DFT results

We ran HSE06 hybrid DFT on ZnAlON (Pca21) and found that its calculated E_gap is 3.64 eV.

When NaTaSiO5 (C2/c) is calculated with DD-RSH-CAM with spin-orbit coupling, the calculated E_gap is 7.29 eV.

We ran G0W0 with spin-orbit coupling on rhombohedral NaInSe2 (R-3m) and found that its calculated E_gap is 2.20 eV.

We ran HSE06 hybrid DFT on monoclinic Rb3MnO3 (P21/c) and found that its calculated E_gap is 2.97 eV.

We ran r2SCANh on hexagonal ordered Cs0.5Na0.5O (P63/mmc) and found that its calculated E_gap is 2.96 eV.

We ran HSE06 hybrid DFT on rhombohedral In4SnSe8 (R3m) and found that its calculated E_gap is 0.46 eV.

When orthorhombic BaCaGe (Pnma) is calculated with HSE06 hybrid DFT, the calculated E_gap is 0.67 eV.

When trigonal ordered Mg0.2Zn0.8Te (P3m1) is calculated with TASK, the calculated E_gap is 2.54 eV.

When rhombohedral CdAlSbTe (R3m) is calculated with HSE06 hybrid DFT, the calculated E_gap is 1.78 eV.

When CdAlSbSe (R3m) is calculated with HSE06 hybrid DFT, the calculated E_gap is 1.27 eV.

We ran HSE06 hybrid DFT on monoclinic AlNbO4 and found that its calculated E_gap is 5.11 eV.

Experimentally, LaVO4 (monoclinic monazite, P21/c) has a band gap of 3.5 eV (powder). We ran HSE06+D3 on tetragonal LaVO4 (I41/amd) and found that its calculated E_gap is 4.68 eV.

We ran r2SCAN meta-GGA on NaCl-type LuS and found that its calculated E_gap is 0.00 eV.

As measured, Cu2ZnSiSe4 (Pmn21) has a band gap of 2.2 eV (wurtz-stannite, 300 K, indirect). We ran an optimally tuned hybrid with spin-orbit coupling on orthorhombic Cu2ZnSiSe4 (Pmn21) and found that its calculated E_gap is 1.88 eV.

Experiment gives CaMnO3 (Pnma) a band gap of 1.55 eV (onset of optical conductivity). When orthorhombic perovskite CaMnO3 is calculated with HSE06 hybrid DFT, the calculated E_gap is 2.59 eV.

We ran GW (G0W0@r2SCAN) on chalcopyrite MgSnP2 (start: r²SCAN) and found that its calculated E_gap is 2.29 eV.